When rhombohedral MgSiSe3 (R-3, No. 148) is calculated with r2SCAN meta-GGA, the calculated VBM–CBM gap is 1.12 eV. When hexagonal BaPt3Si2 (P6/mmm, No. 191) is calculated with OFR2, the density of states within about 0.2 eV of the Fermi energy is 0.537 states/eV per atom. When monoclinic Pt3S4Se2 (C2/m, No. 12) is calculated with r2SCAN+D3(BJ), the cell volume per atom is 19.6 Å³ per atom. When orthorhombic Ga5AlP4Bi2 (Pmm2, No. 25) is calculated with HSE06 hybrid DFT, the calculated minimum direct band gap is 0.386 eV. We ran r2SCAN meta-GGA on trigonal InGaPBi (P3m1, No. 156) and found that its calculated VBM–CBM gap is 0.00 eV. When orthorhombic Y2Au2Sn (Immm, No. 71) is calculated with MACE-MPA-0 (machine-learned potential), the cell volume per atom is 24.2 Å³ per atom. When rhombohedral Li2CaPbBr6 (R3, No. 146) is calculated with PET-OMAD-S (machine-learned potential) (remark: without LO-TO splitting), the highest Γ-point phonon frequency is 249 1/cm. We ran r2SCAN meta-GGA on Ag8Al (I4/mmm) and found that its density of states within about 0.2 eV of the Fermi energy is 0.262 states/eV per atom. When tetragonal Mg2Sc2Cu4B (I4/mmm, No. 139) is calculated with PET-OMat-S (machine-learned potential), the lowest ω_opt(Γ) (< 0 if imaginary) is -30.66 1/cm. We ran r2SCAN+rVV10 on monoclinic Ta2AgPdAl2 (C2/m, No. 12) (lattice parameters set to Ta2CuPdAl2 values) and found that its density of states within about 0.2 eV of the Fermi energy is 0.550 states/eV per atom. When tetragonal LaTaO4 (I4_1/a, No. 88) is calculated with DFT (PBEsol), the calculated minimum direct band gap is 4.743 eV. When cubic LiZrIrNi (F-43m, No. 216) is calculated with SevenNet-l3i5 (machine-learned potential) (remark: without LO-TO splitting), the highest Γ-point phonon frequency is 420 1/cm. When monoclinic ordered Cd0.75Zn0.25O (Pm, No. 6) is calculated with SOGGA11-X, the calculated minimum direct band gap is 3.187 eV. When Cd0.75Zn0.25O (alloy, Fm-3m) is measured, the optical gap is 2.8 eV. When cubic TaMoNiAl (F-43m, No. 216) is calculated with PET-OMat-S (machine-learned potential), the bulk modulus K is 184 GPa. We ran r2SCAN+rVV10 on monoclinic Th3Se3H3IBr2 (Cm, No. 8) and found that its cell volume per atom is 25.0 Å³ per atom. When tetragonal La4Co3IrGe4 (I-42m, No. 121) is calculated with HSE06 hybrid DFT, the density of states within about 0.4 eV of the Fermi energy is 0.402 states/eV per atom, the spin polarization near the Fermi level is 6.64 % and the maximum atom-resolved spin moment is 1.941 Bohr magnetons. We ran r2SCAN+rVV10 on cubic Lu2Sn2O7 (Fd-3m, No. 227) and found that its cell volume per atom is 12.3 Å³ per atom. We ran RPA@r2SCAN on hexagonal ZrAgCu (P-6m2, No. 187) and found that its heat of formation is -0.05 eV atom⁻¹. We ran DFT (PBEsol) on Cs2SiAs2 (Ibam) and found that its mean high-frequency relative permittivity is 6.400 and its zero-frequency electronic refractive index (directional average) is 2.530. When orthorhombic Nb5Si (Cmmm, No. 65) is calculated with vdW-DF3-opt1, the cell volume per atom is 16.9 Å³ per atom. When hexagonal KLaPo2 (P6_3/mmc, No. 194) is calculated with DFT (PBEsol), the cell volume per atom is 40.2 Å³ per atom. We ran r2SCAN meta-GGA on tetragonal LaOs2Si2 (I4/mmm, No. 139) and found that its e-ph resistivity at 300 K (I ∥ ab) is 27.64 uOhm cm, its phonon-limited resistivity along the c axis at 300 K is 11.49 uOhm cm, its electron-phonon interaction constant lambda is 0.263 and its mean free path of electrons at 300 K is 8.938 nm. When monoclinic AlBiO2 (C2/m, No. 12) is calculated with HSE06 hybrid DFT, the heat of formation is -1.86 eV atom⁻¹. We ran DFT (PBEsol) on Hf2Ga (I4/mmm) (on the lattice of Ti2Ga) and found that its basal-plane ρλ is 7.727 10⁻¹⁶ Ω m² and its ρ_0λ along c is 16.69 10⁻¹⁶ Ω m². We ran DFT-LDA on CaO2 (Pa-3) and found that its heat of formation is -2.28 eV atom⁻¹. Measurements on CaO2 (I4/mmm) find a formation enthalpy of -157.4 kcal/mol. We ran PET-OMat-S (machine-learned potential) on orthorhombic Rb2Au2Se3S (Amm2, No. 38) and found that its cell volume per atom is 30.6 Å³ per atom. We ran v2-sregTM on tetragonal WGe2 (I4/mmm, No. 139) (uniaxial strain ∥ [110]: +1%) and found that its calculated VBM–CBM gap is 0.00 eV. When tetragonal MgCuZnCdSe4 (I-4, No. 82) (P = 4 GPa) is calculated with HSE06 hybrid DFT, the density of states within about 0.2 eV of the Fermi energy is 0.507 states/eV per atom. When B4NPAs2 (P-4m2) is calculated with DFT (PBEsol), the lowest ω_opt(Γ) (< 0 if imaginary) is 57.44 1/cm. We ran PET-OMAD-S+D3(BJ) (machine-learned potential) on Ga3AlN4 (R3m) (remark: without LO-TO splitting) and found that its highest Γ-point phonon frequency is 774 1/cm. When rhombohedral In3Al2AsSb4 (R3m, No. 160) ((10-10) plane strained biaxially by -2%) is calculated with SevenNet-0 (machine-learned potential), the strain energy is 5.066 meV/atom and the average in-plane stress (σ_xx + σ_yy)/2 (tensile > 0) is -1.249 GPa. We ran PET-OMat-S (machine-learned potential) on In4GaAsSb4 (Imm2) (at 1.5 GPa) and found that its lowest ω_opt(Γ) (< 0 if imaginary) is 29.04 1/cm.